First-principles data

Crystal  Space group  Case  Functional  Result  lab value
matlockite (PbFCl)  P4/nmm  -4.5% uniaxial strain along [001]  HSE06@PBE  calculated smallest direct gap 4.532 eV  unstrained PbFCl (P4/nmm): band gap = 5.2 eV (single crystal, reflection spectroscopy)
W2RuFe3  Ama2  +0.5% biaxial strain in the (010) plane  GGA-PBEsol  net magnetic moment 0.36 μB/atom  -
Nb3O8Ti  Cmmm  -4.5% uniaxial strain along [010]  r2SCAN meta-GGA  volume 11.2 Å³/atom  -
C7Si6Sn  R3m  -1% biaxial strain in the (11-20) plane  GGA-PBE  strain normal to the (11-20) plane 0.382 %  -
Nd3Ni2O8Sr  Amm2  -  PBE+U  volume 13.0 Å³/atom  -
SnSi4C5  P3m1  +2% uniaxial strain along [0001], other dimensions held  HSE06@PBE  calculated band gap 1.69 eV  -
BeHgS2  P63mc  -  WC  calculated smallest direct gap 0.751 eV  -
hcp Re  P63/mmc  at 15 GPa  r2SCAN meta-GGA  lowest optical phonon at the zone centre (negative if imaginary) 81.88 cm⁻¹  -